Q: What does PBEsol give for Sn2HfTiO6 [Amm2] (remark: without LO-TO splitting)?
A: The maximum zone-center phonon frequency (no LO-TO splitting) is 730 cm-1.

Q: What does r2SCAN give for perovskite BaZrS3 (remark: without LO-TO splitting)?
A: The maximum zone-center phonon frequency (no LO-TO splitting) is 369 cm-1.

Task: estimate the PBEsol result for 4H-SiC [P63mc, no. 186] (pressurized to 3 GPa) (remark: without LO-TO splitting).
Answer: maximum zone-center phonon frequency (no LO-TO splitting) 923 cm-1
As measured, SiC (3-layer polytype, F-43m) at ambient pressure has a highest zone-centre phonon of 795 cm⁻¹ (Raman).

Q: What does LDA give for ZrSi [Cmmm, no. 65] (remark: without LO-TO splitting)?
A: The maximum zone-center phonon frequency (no LO-TO splitting) is 335 cm-1.

Task: estimate the PET-OMat-S (machine-learned potential) result for Cu4GaNbO8 [I-4m2, no. 119] (remark: without LO-TO splitting).
Answer: maximum zone-center phonon frequency (no LO-TO splitting) 792 cm-1

Q: What does PBE give for Ge3SiO8 [Cmmm, no. 65] (biaxially strained by +0.5% in the (100) plane) (remark: without LO-TO splitting)?
A: The maximum zone-center phonon frequency (no LO-TO splitting) is 807 cm-1.

Task: estimate the PBEsol result for ScTlS2 [P63/mmc] (-2% biaxial strain in the (10-10) plane) (remark: without LO-TO splitting).
Answer: maximum zone-center phonon frequency (no LO-TO splitting) 364 cm-1

Task: estimate the PBE result for Li2NbAsO6 [R3, no. 146] (remark: without LO-TO splitting).
Answer: maximum zone-center phonon frequency (no LO-TO splitting) 725 cm-1

Task: estimate the PET-OMat-S (machine-learned potential) result for MgMn6Ga3As3 [P-6m2, no. 187] (remark: without LO-TO splitting).
Answer: maximum zone-center phonon frequency (no LO-TO splitting) 323 cm-1

Task: estimate the rigid-ion Morse (force field) result for Ni4TiSnO8 [F-43m, no. 216] (remark: not the ground state; without LO-TO splitting).
Answer: maximum zone-center phonon frequency (no LO-TO splitting) 867 cm-1

Task: estimate the SevenNet-l3i5+D3(BJ) (machine-learned potential) result for Ga2O3 [R3m] (remark: without LO-TO splitting).
Answer: maximum zone-center phonon frequency (no LO-TO splitting) 685 cm-1
In experiments on Ga2O3 (beta, monoclinic, C2/m), the highest zone-centre phonon is 767.3 cm⁻¹ (293 K, polarized micro-Raman).

Q: What does LDA give for GaAlNP [P3m1] (remark: without LO-TO splitting)?
A: The maximum zone-center phonon frequency (no LO-TO splitting) is 707 cm-1.

Task: estimate the PBEsol result for B2 RbCl (biaxially strained by +2.4% in the (110) plane) (remark: without LO-TO splitting).
Answer: maximum zone-center phonon frequency (no LO-TO splitting) 105 cm-1
Experiment gives RbCl (Fm-3m) a highest zone-centre phonon of 118 cm⁻¹ (film, far-infrared transmission).

Task: estimate the PBE result for TiSiC2 [R3m, no. 160] (remark: without LO-TO splitting).
Answer: maximum zone-center phonon frequency (no LO-TO splitting) 736 cm-1

Task: estimate the PBEsol result for YSc2Al2N5 [R-3m, no. 166] (remark: without LO-TO splitting).
Answer: maximum zone-center phonon frequency (no LO-TO splitting) 703 cm-1

Q: What does PBEsol give for BiSb [R3m, no. 160] (+1.5% [0001] uniaxial strain) (remark: without LO-TO splitting)?
A: The maximum zone-center phonon frequency (no LO-TO splitting) is 126 cm-1.

Task: estimate the SevenNet-0 (machine-learned potential) result for Ru3Co2Al5 [P2/m] (remark: without LO-TO splitting).
Answer: maximum zone-center phonon frequency (no LO-TO splitting) 339 cm-1

Task: estimate the PBE result for β-Li3PO4 [Pmn21, no. 31] (biaxially strained by -1.5% in the (100) plane) (remark: without LO-TO splitting).
Answer: maximum zone-center phonon frequency (no LO-TO splitting) 1017 cm-1
In experiments on unstrained Li3PO4 (Pmn21), the highest zone-centre phonon is 1093 cm⁻¹ (powder, infrared absorption).

Q: What does PET-OMat-S (machine-learned potential) give for Pd3NiGe2Si2 [Pm, no. 6] (remark: without LO-TO splitting)?
A: The maximum zone-center phonon frequency (no LO-TO splitting) is 369 cm-1.

Q: What does PBEsol give for ferroelectric orthorhombic ZrO2 (biaxially strained by -1% in the (100) plane) (remark: without LO-TO splitting)?
A: The maximum zone-center phonon frequency (no LO-TO splitting) is 723 cm-1.
As measured, unstrained ZrO2 (monoclinic, P21/c) has a highest zone-centre phonon of 757 cm⁻¹ (highest Raman-active mode, Raman spectroscopy).

Task: estimate the PBEsol result for L12 Pt3In [Pm-3m, no. 221] (remark: without LO-TO splitting).
Answer: maximum zone-center phonon frequency (no LO-TO splitting) 187 cm-1

Task: estimate the Stillinger-Weber (force field) result for sphalerite-type CdTe (+3.6% [001] uniaxial strain) (remark: without LO-TO splitting).
Answer: maximum zone-center phonon frequency (no LO-TO splitting) 168 cm-1
In the lab, unstrained CdTe (F-43m) shows a highest zone-centre phonon of 141 cm⁻¹ (Raman scattering).

Q: What does EAM (force field) give for AgCuAl2 [P-6m2, no. 187] (-1.5% (0001) biaxial strain, out-of-plane dimension fixed) (remark: doubtful: it relaxed to a cell whose proportions differ from the given one's by over 8%; without LO-TO splitting)?
A: The maximum zone-center phonon frequency (no LO-TO splitting) is 286 cm-1.

Q: What does SevenNet-0 (machine-learned potential) give for GeBiSbSe4 [I-4m2, no. 119] (remark: without LO-TO splitting)?
A: The maximum zone-center phonon frequency (no LO-TO splitting) is 132 cm-1.